First-principles data

## Fe₂MgO₄ [Imma], using the r2SCAN+U-optimized structure
TASK results
calculated band gap: 1.6 eV

## OTl₂ [R3̄m]
HSE06, corrected for spin-orbit coupling results
calculated band gap: 1.1 eV

## rock-salt CaTe [Fm-3m]
HSE results
calculated band gap: 2.3 eV
measured: optical gap = 4.1 eV

## K3B6O10Cl [R3m], on the r2SCAN structure
G0W0 from PBE results
calculated band gap: 8.6 eV

## MnWO4 [P2/c], on the r2SCAN+U structure
G0W0 from r2SCAN+U results
calculated band gap: 3.4 eV

## forsterite (Mg2SiO4) [Pnma], on the r2SCAN structure
mTASK results
calculated band gap: 8.0 eV
measured: band gap = 7.8 eV (forsterite)

## α-MoO₃, at the r2SCAN+rVV10 geometry
QSGW with the vertex results
calculated band gap: 4.4 eV
measured: band gap = 3.0 eV (orthorhombic layered)

## calomel (ClHg), at the r2SCAN+rVV10 geometry
QSGW with the vertex results
calculated band gap: 4.0 eV
measured: band gap = 3.5 eV